Simulation summary

We ran PBE0 on wurtzite gallium nitride (P6_3mc) ((10-10)-plane biaxial strain: +3%) (remark: without LO-TO splitting) and found that its highest zone-center phonon is 664 cm⁻¹. In experiments on unstrained GaN (P63mc), the highest zone-centre phonon is 692 cm⁻¹ (300 K, inelastic x-ray scattering).
We ran LAK on CaHfN2 (R-3m) (remark: doubtful: it includes the strain energy of another functional's geometry) and found that its formation energy is -0.96 eV per atom.
When Ca3Li2Zn2P4 (P-3m1) is calculated with r²SCAN, the volume is 19.1 Å³ per atom.
When Nb10SnPb (C2/m) is calculated with LDA, the density of states within about 0.4 eV of the Fermi level is 0.809 states/eV per atom.
We ran r²SCAN on BaSr3Mg2As4 (Cm) and found that its lowest optical phonon at the zone centre (negative if imaginary) is 68.71 cm⁻¹, its mean electronic relative permittivity is 7.611 and its long-wavelength refractive index (mean over directions) is 2.759.
We ran HSE06+D3(BJ) on NaTaOCl4 (C2) and found that its electron effective mass is 1.08 electron masses.
We ran sX-LDA on tetragonal silicon disulfide ((100)-plane biaxial strain: -0.8%) and found that its calculated band gap is 3.67 eV.
We ran LDA on HgPbSe2 (P-4m2) ((110)-plane biaxial strain: +3%) and found that its volume is 32.3 Å³ per atom.